Experimentally, PtCu (R-3m) has a = 2.7, c = 12.9 Å (L1_1 (rhombohedral, ordered)). Experimentally, PtCu (rhombohedral mineral, R-3m) has a density of 15.63 g/cm³ (calculated from X-ray cell). Within GGA-PBE, L11 PtCu (R-3m) is found to have a lattice constant a of 2.742 Å, a c-axis length of 12.91 Å, a theoretical density of 15.33 g/cm³ and a ⟨dNN⟩ of 2.671 Å. ordered Ge0.875Sn0.125 (P3m1, trigonal) was studied in GGA-PBEsol, where its lattice constant a equals 4.084 Å, its c-axis length equals 13.44 Å, its theoretical density equals 5.367 g/cm³ and its ⟨dNN⟩ equals 2.484 Å. Ti2TaHfSi4 (Pmmm) (+2% biaxial strain in the (001) plane) was studied in GGA-PBEsol, where its lattice constant a equals 3.709 Å, its lattice parameter b equals 4.505 Å, its c-axis length equals 7.421 Å, its theoretical density equals 7.600 g/cm³, its ⟨dNN⟩ equals 2.611 Å and its minimum first-shell coordination distance d_min of Hf equals 2.649 Å. Within GGA-PBE, LaMn12Fe (Fm-3c, cubic) is found to have a lattice constant a of 11.19 Å. Within r²SCAN, VNbO4 (Cmmm) (+1% biaxial strain in the (001) plane) is found to have a lattice constant a of 6.635 Å, a lattice parameter b of 6.744 Å, a c-axis length of 3.000 Å, a theoretical density of 5.142 g/cm³, a ⟨dNN⟩ of 1.996 Å and a minimum first-shell coordination distance d_min of V of 2.000 Å. When unstrained SnO2 (cassiterite, P42/mnm) is measured, the density is 7 g/cm³ (synthetic). When unstrained SnO2 (tetragonal, P42/mnm) is measured, a = 4.738, c = 3.187 Å. Within GGA-PBEsol, rutile SnO2 (ε_biax = +1% in the (001) plane) is found to have a lattice constant a of 4.821 Å, a c-axis length of 3.195 Å, a theoretical density of 6.741 g/cm³, a ⟨dNN⟩ of 2.073 Å, a minimum first-shell coordination distance d_min of O of 2.073 Å and a longest O–neighbour distance in the first coordination sphere of 2.088 Å. Within r²SCAN, Sc2InGaO6 (R3, rhombohedral) (ε_biax = +1.5% in the (0001) plane) is found to have a lattice constant a of 5.382 Å, a c-axis length of 14.01 Å, a theoretical density of 5.253 g/cm³, a ⟨dNN⟩ of 2.044 Å, a minimum first-shell coordination distance d_min of O of 1.980 Å and a longest O–neighbour distance in the first coordination sphere of 2.302 Å. When unstrained ZrTe2 (P-3m1) is measured, the density is 6.38 g/cm³. When unstrained ZrTe2 (octahedral coordination, P-3m1) is measured, a = 3.95, c = 6.63 Å. ZrTe2 (P-3m1, trigonal) (ε_biax = +1.5% in the (0001) plane) was studied in PBE+D3(BJ), where its lattice constant a equals 3.934 Å, its c-axis length equals 6.495 Å, its theoretical density equals 6.609 g/cm³, its ⟨dNN⟩ equals 2.897 Å, its minimum first-shell coordination distance d_min of Zr equals 2.897 Å and its longest Zr–neighbour distance in the first coordination sphere equals 2.897 Å. MgSnO2 (P2_1/m, monoclinic) (+1% [010] uniaxial strain) was studied in GGA-PBEsol, where its lattice constant a equals 4.974 Å, its lattice parameter b equals 3.543 Å, its c-axis length equals 7.449 Å, its theoretical density equals 4.550 g/cm³, its ⟨dNN⟩ equals 2.034 Å and its minimum first-shell coordination distance d_min of Mg equals 1.993 Å. Within rev-vdW-DF2, MoSn2S6 (C2/m, monoclinic) is found to have a lattice constant a of 13.03 Å, a lattice parameter b of 3.531 Å, a c-axis length of 8.575 Å, a theoretical density of 4.508 g/cm³, a ⟨dNN⟩ of 2.485 Å and a conventional unit cell angle β of 101.0 degrees. Within GGA-PBE, Ag3Bi2SbS6 (P-3m1, trigonal) (under an applied pressure of 3 GPa) is found to have a lattice constant a of 3.979 Å, a c-axis length of 18.59 Å, a theoretical density of 6.878 g/cm³, a ⟨dNN⟩ of 2.752 Å, a minimum first-shell coordination distance d_min of Bi of 2.827 Å and a longest Bi–neighbour distance in the first coordination sphere of 2.828 Å. MgCdSnGeO6 (R3, rhombohedral) (ε_biax = +3% in the (0001) plane) was studied in r²SCAN, where its lattice constant a equals 5.405 Å, its c-axis length equals 13.47 Å, its theoretical density equals 6.199 g/cm³, its ⟨dNN⟩ equals 1.999 Å, its minimum first-shell coordination distance d_min of O equals 1.918 Å and its longest O–neighbour distance in the first coordination sphere equals 2.114 Å. Within GGA-PBEsol, ordered Na0.4Li0.6F (I4/mmm, tetragonal) is found to have a lattice constant a of 3.104 Å, a c-axis length of 21.02 Å, a theoretical density of 2.652 g/cm³, a ⟨dNN⟩ of 1.999 Å, a minimum first-shell coordination distance d_min of Na of 2.196 Å and a longest Na–neighbour distance in the first coordination sphere of 2.393 Å. Ba2FeNbO6 (Amm2, orthorhombic) (ε_biax = -1% in the (001) plane) was studied in GGA-PBE, where its lattice constant a equals 8.389 Å, its lattice parameter b equals 5.662 Å, its c-axis length equals 5.747 Å, its theoretical density equals 6.319 g/cm³, its ⟨dNN⟩ equals 2.150 Å and its minimum first-shell coordination distance d_min of Fe equals 2.015 Å. As measured, Sr2MgWO6 (I4/m) has a = 5.588, c = 7.945 Å (295 K, powder diffraction). Within LDA, Sr2MgWO6 (I4/m) is found to have a lattice constant a of 5.497 Å, a c-axis length of 7.902 Å, a theoretical density of 6.668 g/cm³ and a ⟨dNN⟩ of 2.054 Å. Within PBE+D3(BJ), HfZrTiSe6 (P3m1, trigonal) is found to have a lattice constant a of 3.651 Å, a c-axis length of 17.90 Å, a theoretical density of 6.363 g/cm³ and a ⟨dNN⟩ of 2.634 Å. Within rev-vdW-DF2, AlB3N4 (Pm, monoclinic) is found to have a lattice constant a of 4.471 Å, a lattice parameter b of 2.631 Å, a c-axis length of 5.221 Å, a theoretical density of 3.147 g/cm³, a ⟨dNN⟩ of 1.543 Å and a conventional unit cell angle β of 97.40 degrees. ordered Ta0.25Nb0.75N (Fmm2, orthorhombic) was studied in r²SCAN, where its lattice constant a equals 5.760 Å, its lattice parameter b equals 5.900 Å, its c-axis length equals 10.22 Å, its theoretical density equals 9.866 g/cm³ and its ⟨dNN⟩ equals 2.223 Å. Within GGA-PBEsol, La2NiMnS6 (Fm-3m) is found to have a lattice constant a of 9.031 Å, a theoretical density of 5.264 g/cm³, a ⟨dNN⟩ of 2.433 Å, a minimum first-shell coordination distance d_min of Ni of 2.239 Å and a longest Ni–neighbour distance in the first coordination sphere of 2.239 Å. Measurements on P3N5 (Imm2) find a = 2.617 Å (powder, synchrotron XRD, on the paper's own axes). Measurements on unstrained P3N5 (γ, Imm2) find a density of 3.65 g/cm³. Within GGA-PBEsol, γ-P3N5 (-1.2% [001] uniaxial strain) is found to have a lattice constant a of 2.619 Å, a lattice parameter b of 12.93 Å, a c-axis length of 4.357 Å, a theoretical density of 3.667 g/cm³, a ⟨dNN⟩ of 1.665 Å and a minimum first-shell coordination distance d_min of N of 1.582 Å. As measured, La2Ti2O7 (P21) has a density of 5.6 g/cm³. orthorhombic La2Ti2O7 (Cmc2_1, orthorhombic) was studied in GGA-PBEsol, where its lattice constant a equals 3.895 Å, its lattice parameter b equals 25.43 Å, its c-axis length equals 5.532 Å, its theoretical density equals 5.884 g/cm³, its ⟨dNN⟩ equals 1.972 Å and its minimum first-shell coordination distance d_min of O equals 1.787 Å. When CoSi2 (CaF2 type, Fm-3m) at ambient pressure is measured, a = 5.37 Å. When CoSi2 (cubic, Fm-3m) at ambient pressure is measured, the density is 5 g/cm³. CaF2-type CoSi2 (under an applied pressure of 3 GPa) was studied in r²SCAN, where its lattice constant a equals 5.288 Å, its theoretical density equals 5.171 g/cm³, its ⟨dNN⟩ equals 2.290 Å, its minimum first-shell coordination distance d_min of Co equals 2.290 Å, its longest Co–neighbour distance in the first coordination sphere equals 2.290 Å and its relative change in volume ΔV/V0 equals -1.446 %. When unstrained Hf0.5Ti0.5O2 (Pbcn) is measured, the density is 7.21 g/cm³. ordered Hf0.5Ti0.5O2 (Pc, monoclinic) (+2.4% [010] uniaxial strain) was studied in GGA-PBE, where its lattice constant a equals 4.953 Å, its lattice parameter b equals 5.104 Å, its c-axis length equals 5.318 Å, its theoretical density equals 7.235 g/cm³, its ⟨dNN⟩ equals 1.930 Å and its minimum first-shell coordination distance d_min of O equals 1.848 Å. Within LDA, BaCaF2Cl2 (P4mm, tetragonal) (+1.6% [001] uniaxial strain) is found to have a lattice constant a of 4.015 Å, a c-axis length of 6.997 Å, a theoretical density of 4.215 g/cm³, a ⟨dNN⟩ of 2.604 Å, a minimum first-shell coordination distance d_min of F of 2.349 Å and a longest F–neighbour distance in the first coordination sphere of 3.027 Å.